DFT results

At the PBE+D3 level, LiMgH3 (11-20) in R3c (5.0 Å thick film) shows an electron affinity (EA) of 2.23 eV.
According to LDA, cubic gallium nitride (1 1 0) (6.4 Å thick film) has an electron affinity (EA) of 4.48 eV. Measurements on GaN (P63mc) find an electron affinity of 4.11 eV (n-type).
According to r²SCAN, the (0 1 0) facet of aluminum selenide (Al2Se3) in Cc (10.0 Å thick film) has an electron affinity (EA) of 3.92 eV.
At the HSE06 level, Cd2SSe (11-20) in P3m1 (4.3 Å thick film) shows an electron affinity (EA) of 3.46 eV.
At the PBEsol level, the (110) surface of zinc-blende MgSe in F-43m (8.4 Å film) shows an electron affinity (EA) of 3.54 eV.
At the revPBE level, Li2AgCl3 (0 1 0) in Immm (10.5 Å thick film) shows an electron affinity (EA) of 2.49 eV.
According to r2SCAN+D3(BJ), Na2Be2O3 (0 0 1) in P21/c (9.8 Å thick film) has an electron affinity (EA) of 1.19 eV.
According to PBEsol, titanium dioxide-II (1 0 0) (9.1 Å thick film) has an electron affinity (EA) of 5.36 eV. Experiment gives TiO2 (phase not stated) an electron affinity of 4.1 eV (from conduction band minimum versus vacuum).
According to r²SCAN, Y2ScInN4 (1 0 0) in I-4m2 (12.0 Å thick film) has an electron affinity (EA) of 2.17 eV.
At the PBE level, an ultrathin sheet of MnPtSeS3 (remark: doubtful) shows an electron affinity (EA) of 5.51 eV.
According to PBEsol, Ti2N2O (0 1 0) in Cmc21 (6.0 Å thick film) has an electron affinity (EA) of 2.66 eV.
According to PBEsol, the (001) surface of RbLiF2 in C2/c (11.6 Å film) has an electron affinity (EA) of 0.81 eV.
According to HSE06@PBE, an ultrathin sheet of Hf2SSe3 in C2/m (2 layers thick) has an electron affinity (EA) of 4.73 eV.
At the LDA level, an ultrathin sheet of CdZnCl4 in P2/m (2 layers thick) shows an electron affinity (EA) of 4.52 eV.
At the PBE+D4 level, monoclinic gallium oxide (1 0 0) (12.1 Å thick film) shows an electron affinity (EA) of 5.16 eV. When it is measured, the electron affinity is 4 eV (single crystal, (100) face, photoemission spectroscopy).
According to PBEsol, wurtzite magnesium telluride (11-20) (20.5 Å thick film) has an electron affinity (EA) of 3.38 eV.